First-principles data

With PBEsol, we obtain for calcium acetylide (CaC$_{2}$) in I4/mmm, no. 139 (-2.4% biaxial strain in the (110) plane) (remark: without LO-TO splitting) a highest phonon wavenumber at q = 0 (without LO–TO splitting) of 1887 cm-1. Measurements on unstrained CaC2 (I4/mmm) find a highest zone-centre phonon of 1864 cm⁻¹ (powder, Raman at room temperature). Calculations on Ba$_{2}$AsH in P4/nmm, no. 129 with PBEsol (remark: without LO-TO splitting) yield a highest phonon wavenumber at q = 0 (without LO–TO splitting) of 915 cm-1. With MACE-MPA-0 (machine-learned potential), we obtain for SbSeO in I4/mmm (remark: without LO-TO splitting) a highest phonon wavenumber at q = 0 (without LO–TO splitting) of 340 cm-1. Calculations on MoPtGe in Pnma, no. 62 with PET-OMat-S (machine-learned potential) (remark: without LO-TO splitting) yield a highest phonon wavenumber at q = 0 (without LO–TO splitting) of 256 cm-1. With PBEsol, we obtain for Nb$_{3}$Mn$_{5}$Co$_{3}$Al in P3m1, no. 156 (remark: without LO-TO splitting) a highest phonon wavenumber at q = 0 (without LO–TO splitting) of 372 cm-1. Calculations on SrRuFeP2 in I-4m2 with PET-OMat-S (machine-learned potential) (remark: without LO-TO splitting) yield a highest phonon wavenumber at q = 0 (without LO–TO splitting) of 411 cm-1. Calculations on Sc$_{4}$Ru$_{2}$NiGa in R$\bar{3}$m, no. 166 with SevenNet-0 (machine-learned potential) (remark: without LO-TO splitting) yield a highest phonon wavenumber at q = 0 (without LO–TO splitting) of 211 cm-1. Calculations on MnPdGa2 in P4/mmm with MACE-MPA-0 (machine-learned potential) (remark: not the ground state; without LO-TO splitting) yield a highest phonon wavenumber at q = 0 (without LO–TO splitting) of 181 cm-1. Calculations on Ag$_3$BiKRb$_2$Sb in R3m with optB88-vdW (remark: without LO-TO splitting) yield a highest phonon wavenumber at q = 0 (without LO–TO splitting) of 188 cm-1. Calculations on Al$_{6}$W$_{5}$Ru in Immm, no. 71 with PET-OMat-S (machine-learned potential) (remark: without LO-TO splitting) yield a highest phonon wavenumber at q = 0 (without LO–TO splitting) of 348 cm-1. With HSE06, we obtain for HfPt$_{2}$ in I4/mmm, no. 139 (remark: without LO-TO splitting) a highest phonon wavenumber at q = 0 (without LO–TO splitting) of 157 cm-1. With PBEsol, we obtain for zinc sulphide (ZnS) in P3m1, no. 156 (remark: without LO-TO splitting) a highest phonon wavenumber at q = 0 (without LO–TO splitting) of 339 cm-1. When ZnS (F-43m) is measured, the highest zone-centre phonon is 277 cm⁻¹ (Raman scattering at room temperature).